Simulation summary

formula & symmetry & case & method & result & measured \\
\hline
monoclinic Cs3Au2N3 & C2/m & - & an optimally tuned hybrid with spin-orbit coupling & calculated band-gap energy 2.47 eV & - \\
monoclinic silver(I) carbonate & - & - & PBE+D3 & atomic volume 12.7 Å3/atom & volume 12.57 Å³/atom (diffraction) \\
monoclinic SrGaBO4 & Cc & - & DFT (r2SCAN) & ΔEf -2.65 eV atom⁻¹ & - \\
graţianite (Bi2MnS4) & - & - & r²SCAN+rVV10 & atomic volume 23.3 Å3/atom & - \\
rhombohedral Cr3N2H & R-3m & - & DFT (PBE) & K0 242 GPa & - \\
cubic LuB & Fm-3m & - & DFT (r2SCAN) & atomic volume 17.1 Å3/atom & - \\
monoclinic silver tetrathiophosphate & C2 & - & hybrid DFT (HSE06) & calculated band-gap energy 2.46 eV & Ag3PS4 (Pmn21): band gap 2.43 eV (powder, diffuse reflectance) \\
monoclinic Rb5Sc3Mo2S10 & C2/m & - & hybrid DFT (HSE06) & calculated Eg (direct) 1.84 eV & - \\
tetragonal MgP2O4F4 & I-4 & - & r²SCAN+rVV10 & calculated band-gap energy 6.52 eV & - \\
cubic sodium chlorate & - & start: r²SCAN & GW (G₀W₀@r²SCAN) & calculated band-gap energy 9.71 eV & - \\
tetragonal tetrasodium orthosilicate & P-421c & - & DFT (PBE) & ΔEf -2.02 eV atom⁻¹ & Na4SiO4 (monoclinic): formation enthalpy -2.4197 eV/atom (298 K) \\
SrLa2I6 & Fmmm & - & r²SCAN+rVV10 & density 5.61 g cm⁻³; formation energy with respect to competing phases 72 meV per atom; E_coh per atom 3.80 eV atom⁻¹; DOS(EF) 0.19 per eV per atom & - \\
monoclinic molybdenum(IV) sulfide & C2/m & - & r²SCAN+rVV10 & atomic volume 18.1 Å3/atom & MoS2 (R3m): volume 17.68 Å³/atom (diffraction) \\
tetragonal Li7AsSe2 & I4/mmm & start: r²SCAN & G₀W₀@r²SCAN & min. Eg^dir (G0W0, r2SCAN start) 3.49 eV; difference between the direct and fundamental band gaps (G0W0 from r2SCAN) 0.77 eV & - \\
ilmenite sodium bismuthate(V) & - & - & hybrid DFT (HSE06) & calculated Eg (direct) 2.74 eV; calculated electronic band gap Eg with SOC included 2.67 eV & band gap 2.62 eV \\
monoclinic RbAu2Br6Cl & Cc & gap: HSE06, wavelength: 589, thickness: 500 & r²SCAN+rVV10 & calculated Kane energy at the minimum direct band gap 0.00 eV & - \\